Simulation summary

Q: What does r2SCAN meta-GGA give for V2W7N10 (space group P4/mbm, #127)?
A: The V/N is 10.9 A^3/atom.

Task: estimate the HSEsol result for chalcopyrite zinc silicon arsenide.
Answer: V/N 21.1 A^3/atom

Task: estimate the r2SCAN meta-GGA result for LiCaMgPd13Si2 (space group P4mm, #99).
Answer: V/N 15.5 A^3/atom

Q: What does r2SCAN meta-GGA give for SmYGe2 (space group Cmcm, #63)?
A: The V/N is 23.5 A^3/atom.

Task: estimate the r2SCAN meta-GGA result for LaTiN2 (space group P4/nmm).
Answer: V/N 14.4 A^3/atom

Task: estimate the r2SCAN meta-GGA result for lithium strontium germanate (Li2SrGeO4) (space group I-42m, #121).
Answer: V/N 11.7 A^3/atom

Q: What does r2SCAN meta-GGA give for ScCo7Ga16 (space group C2/m)?
A: The V/N is 15.6 A^3/atom.

Q: What does r2SCAN meta-GGA give for NiTi4S8 (space group F-43m, #216)?
A: The V/N is 18.4 A^3/atom.

Q: What does r²SCAN+U+rVV10 give for Ag2CuO4 (space group I41/a)?
A: The V/N is 11.4 A^3/atom.

Task: estimate the r2SCAN meta-GGA result for Y2ZnF8 (space group I-4, #82).
Answer: V/N 14.0 A^3/atom

Q: What does r2SCAN meta-GGA give for MnSn2 (space group I4/mcm)?
A: The V/N is 21.2 A^3/atom.
When it is measured, the volume is 20.13 Å³/atom (diffraction).

Q: What does r2SCAN meta-GGA give for Zn2Be3Si5N10 (space group Pc, #7)?
A: The V/N is 9.1 A^3/atom.

Task: estimate the r²SCAN+U result for TiGeO3 (space group R-3, #148).
Answer: V/N 14.6 A^3/atom

Task: estimate the r²SCANh result for Ag15CuTaP15N32 (space group I-4, #82).
Answer: V/N 11.1 A^3/atom

Task: estimate the r²SCAN+rVV10 result for SrAl2Si3S10 (space group P4/mcc).
Answer: V/N 24.8 A^3/atom

Task: estimate the r2SCAN meta-GGA result for Co2Ir (space group P-3m1, #164).
Answer: V/N 12.3 A^3/atom